Computed values

| Crystal | Symmetry | System | experiment | Theory | Theoretical band gap [eV] |
|---|---|---|---|---|---|
| ZrSSe | No. 11 | (100) biaxial strain, ε∥ = +1.5%, ε⊥ = 0 | ZrSSe (P-3m1): band gap 1.46 eV (single crystal, n-type, approximate) | DFT (LDA) | 0.66 |
| W2TiSiC4 | No. 156 | +2% (0001) biaxial strain | - | DFT (LDA) | 0.00 |
| W2NbSb | No. 131 | using the Ta2NbSb cell parameters | - | hybrid DFT (HSE06) | 0.00 |
| SrNi2P2 | No. 139 | - | SrNi2P2 (phase not stated): band gap 0 eV (a metal, no gap) | HISS | 0.00 |
| perovskite potassium tantalate | - | - | band gap 3.5 eV (perovskite) | QSGW | 4.58 |
| ScNi5 | F-43m | +0.8% biaxial strain in the (111) plane | - | DFT (LDA) | 0.00 |
| AgAlO2 | P63/mmc | - | AgAlO2 (Pna21): band gap 2.8 eV (powder) | SCAN+rVV10 | 1.88 |
| Ba2CaB2O6 | C2/m | - | - | HSEsol | 5.78 |
| InAlSb2 | No. 156 | +3% (11-20) biaxial strain | - | hybrid DFT (HSE06) | 0.37 |
| Y3PTe2 | No. 164 | - | - | MS2 | 0.00 |
| ZrTiVS6 | No. 156 | using the ZrTiSnS6 cell parameters | - | PBEsol+DMFT | 0.00 |
| NbWGe | P-62m | - | - | rev-vdW-DF2 | 0.00 |
| Mg2LaCu | No. 216 | - | - | rMGGAC | 0.00 |
| In5GaAs3Sb3 | No. 156 | - | - | DFT (r2SCAN) | 0.00 |
| InBP2 | No. 160 | -1.2% [1-100] uniaxial strain | - | hybrid DFT (HSE06) | 0.45 |
| Nb3TiCN2 | No. 44 | - | - | DFT (r2SCAN) | 0.00 |